At the SOGGA level, Hg4Zn3Se2Te5 in R3m shows a volume of 29.7 Å³ per atom.
According to PBEsol+D3(BJ), B2PN in I-42d has a volume of 8.4 Å³ per atom.
According to GFN1-xTB (tight binding), Ga3Al5As8 in Cm (Cm order with 58% unlike pairs) has a volume of 22.5 Å³ per atom.
At the EAM (force field) level, Co2Pd2Ni in I4mm shows a volume of 12.7 Å³ per atom.
According to r2SCAN meta-GGA, SrTiH4 in R-3m (at 2 GPa) has a volume of 10.4 Å³ per atom.
Experimentally, C (P63/mmc) has a volume of 5.66 Å³/atom (diffraction). At the DFT-LDA level, lonsdaleite (C) in P6_3/mmc shows a volume of 5.6 Å³ per atom.
According to GFN1-xTB (tight binding), MgPb3Se2Te2 in R3m has a volume of 26.2 Å³ per atom.
According to PET-MAD-S 1.6 (machine-learned potential), Sr2Au6In in Fm-3m (at 1.5 GPa) has a volume of 23.4 Å³ per atom.
According to r2SCAN meta-GGA, Ba2PtPdPb4 in Amm2 has a volume of 28.9 Å³ per atom.
In experiments on TaCoTe2 (P21/c) at ambient pressure, the volume is 22.21 Å³/atom (298 K, diffraction). According to rev-vdW-DF2, TaCoTe2 in P2_1/c (at 6 GPa) has a volume of 20.2 Å³ per atom.
At the OFR2 level, MgTaAu6 in P4/mmm shows a volume of 17.2 Å³ per atom.
At the mBEEF level, ZrTaAl in P6_3/mmc shows a volume of 18.2 Å³ per atom.
Measurements on Sr3V2O8 (R-3m) find a volume of 14.10 Å³/atom (diffraction). According to GGA-PBEsol, Sr3V2O8 in R-3m has a volume of 13.9 Å³ per atom.
At the r2SCAN meta-GGA level, Cu7Si2 in P-3m1 (at 3 GPa) shows a volume of 11.5 Å³ per atom.
At the PET-OMat-S (machine-learned potential) level, MnOsSi2 in P2_1 (at 6 GPa) shows a volume of 12.3 Å³ per atom.
According to PET-OMat-S (machine-learned potential), Y4GaAlN6 in C2/m has a volume of 13.1 Å³ per atom.
According to optPBE-vdW, Na2ScTiO4 in P2/m has a volume of 11.5 Å³ per atom.
According to r2SCAN meta-GGA, SrLa2SnO6 in R3 (R3 order with 40% unlike pairs) (remark: doubtful: a label or description may not fit the structure that was computed) has a volume of 15.5 Å³ per atom.
According to r2SCAN meta-GGA, Ti3NbC2N2 in R3m has a volume of 10.1 Å³ per atom.
Experimentally, K3SiTe3 (C2/m) has a volume of 37.13 Å³/atom (diffraction). At the GGA-PBEsol level, K3SiTe3 in C2/m shows a volume of 36.4 Å³ per atom.
At the GGA-PBEsol level, RbCaVI2Cl4 in C2 (spins alternating (110) planes) shows a volume of 33.2 Å³ per atom.
Measurements on LaTiO3 (Pm-3m) at ambient pressure find a volume of 12.05 Å³/atom (diffraction). At the r2SCAN meta-GGA level, cubic LaTiO3 in Pm-3m (at 4 GPa) shows a volume of 12.0 Å³ per atom.
According to r2SCAN meta-GGA, Co3Ge in P63/mmc has a volume of 11.3 Å³ per atom.
According to GGA-PBEsol, Co5CuAl4 in P4/mmm (at 2.5 GPa) has a volume of 11.0 Å³ per atom.
When BaYCo2O5 (P4/mmm) is measured, the volume is 12.61 Å³/atom (diffraction). At the r2SCAN meta-GGA level, BaYCo2O5 in P4/mmm (spins ferromagnetic) shows a volume of 12.3 Å³ per atom.
According to r2SCAN meta-GGA, Sc5Bi in Cmmm has a volume of 24.2 Å³ per atom.
At the vdW-DF-C09 level, VRu3 in Pm-3m shows a volume of 13.4 Å³ per atom.
According to rVV10, Co2Te in Cmcm has a volume of 18.2 Å³ per atom.
According to AM05, Sc2Ag in I4/mmm has a volume of 21.2 Å³ per atom.
At the r2SCAN meta-GGA level, ScBiFe2O6 in R3 (spins alternating (0001) planes) shows a volume of 11.6 Å³ per atom.
At the EAM (force field) level, Co2NiCu in P2_1/m shows a volume of 11.2 Å³ per atom.
According to DFT-LDA, Hf2RuPdP2 in P-4m2 has a volume of 17.0 Å³ per atom.